Simulation summary

Sc3In2N5 (R-3m)
functional: r²SCAN
theoretical band gap: 1.57 eV

Ge5SiN8 (R-3m), -2.4% (0001) biaxial strain, out-of-plane dimension fixed
functional: PBE0@PBE
theoretical band gap: 4.21 eV

Li2CdSiO4 (C2/m), +2.4% isotropic strain within the (001) plane
functional: HSE06@PBE
theoretical band gap: 4.00 eV

cobalt pentlandite (Co9S8), uniaxial [001] strain of -2%
functional: GGA-PBEsol
theoretical band gap: 0.00 eV
observed: unstrained Co9S8 (Fm-3m): band gap 0 eV (metallic, no gap)

AlBAs2, isolated sheet
functional: HSE06@PBE
theoretical band gap: 2.19 eV

WMoO4 (P-6m2)
functional: HSE
theoretical band gap: 0.97 eV

ReMoO6 (P4212)
functional: WC
theoretical band gap: 0.00 eV

orthorhombic tridymite (silicon(IV) oxide) (C2221), +1% uniaxial deformation along [100], cell otherwise fixed
functional: r²SCAN
theoretical band gap: 6.14 eV
observed: unstrained SiO2 (phase not stated): band gap 9.0 eV (indirect)

8H-carborundum
functional: r2SCAN+D3(BJ)
theoretical band gap: 2.13 eV
observed: band gap 2.86 eV (8H, indirect, exciton gap)

AsF5 (I4/m), -0.8% biaxial strain in the (001) plane
functional: PBE0@PBE
theoretical band gap: 6.85 eV

gamma′-Fe4C (Pm-3m), FM spin arrangement
functional: r²SCAN
theoretical band gap: 0.00 eV

monoclinic zirconium(IV) oxide (P21/c)
functional: HSE06@PBE
theoretical band gap: 5.59 eV
observed: band gap 5.5 eV

InGaSSe, isolated sheet
functional: HSE
theoretical band gap: 2.53 eV

tungsten(VI) sulfide (WS3) (P6/mmm)
functional: rev-vdW-DF2
theoretical band gap: 0.00 eV

Zn5S2Se3 (I-4m2)
functional: GGA-PBE
theoretical band gap: 1.41 eV
observed: ZnS0.4Se0.6 (alloy, F-43m): band gap 2.83 eV (film, optical transmittance)

Ge4N4OS (Cm), -3% biaxial strain in the (001) plane, other dimensions held
functional: LDA
theoretical band gap: 2.88 eV

TiO2 (P6222)
functional: HSE
theoretical band gap: 5.00 eV
observed: TiO2 (phase not stated): band gap 2.9 eV

BaSrCd4As4 (P-3m1), at 1 GPa
functional: GGA-PBE
theoretical band gap: 0.21 eV

VNbSe4 (P-6m2), -0.8% isotropic strain within the (0001) plane
functional: vdW-DF-cx
theoretical band gap: 0.00 eV

α-lithium aluminium oxide
functional: GW (G₀W₀@PBE)
theoretical band gap: 8.94 eV

calcium titanium trioxide (CaTiO3) (R3m), lattice parameters set to SrTiO3 values
functional: B3LYP
theoretical band gap: 4.17 eV
observed: unstrained CaTiO3 (perovskite): band gap 3.5 eV (approximate value)

SrPbTi2O6 (I-42m), +2.25% isotropic strain within the (110) plane
functional: PBE+U
theoretical band gap: 2.21 eV
observed: Pb0.5Sr0.5TiO3 (alloy): optical gap 3.55 eV (film)

PbO, sheet
functional: GGA-PBEsol
theoretical band gap: 2.65 eV

Th2Ga (I4/mcm)
functional: r2SCAN+SOC
theoretical band gap: 0.00 eV